Computed values

* MgInB4 (P6/mmm): DFT (PBEsol) lowest optical-branch frequency at the BZ center (negative for an imaginary mode) 86.47 cm-1
* Nb2V2Pt (Pm), ordering with Pm symmetry, 52% of pairs unlike: AM05 (remark: doubtful: it includes the strain energy of another functional's geometry) E_f -0.18 eV per atom
* In3AlNSb3 (P3m1): MS-B86bl E_f 0.20 eV per atom
* InAlB2P4 (P3m1), biaxial ε∥ = -3%, (0001) plane: SCAN+rVV10 average DOS within approximately ±0.2 eV of the Fermi level 0.171 states/eV per atom, energy relative to the unstrained structure 21.95 meV/atom, average in-plane stress (σxx + σyy)/2 (tensile > 0) -6.825 GPa
* C2H3N5O2 (P212121): rVV10 (remark: doubtful) a 3.480 Å; vs experiment: a = 3.607, b = 9.299, c = 14.057 Å (293 K, diffraction, on the paper's own axes)
* CH3Cl (P21/c): rVV10 atomic volume 12.1 Å^3/atom
* Pb3Zn2S2Te3 (Imm2): PET-MAD-S 1.6 (machine-learned potential) lowest optical-branch frequency at the BZ center (negative for an imaginary mode) -36.81 cm-1
* SrAlGeH (P3m1), biaxial ε∥ = +1%, (10-10) plane: DFT (PBEsol) lowest optical-branch frequency at the BZ center (negative for an imaginary mode) 116.0 cm-1
* W2Co3Ni3 (R32), biaxial ε∥ = +2.25%, (0001) plane: EAM (force field) energy relative to the unstrained structure 10.69 meV/atom, average in-plane stress (σxx + σyy)/2 (tensile > 0) 5.919 GPa
* PdNi2Si2 (I4/mmm): SevenNet-0 (machine-learned potential) atomic volume 13.0 Å^3/atom
* Pd3Sn (Fm-3m): r2SCAN meta-GGA E_f -0.45 eV per atom
* BiVF6 (R-3), using the BiCrF6 cell parameters: HSE06 hybrid DFT largest atomic spin magnetic moment 1.869 Bohr magnetons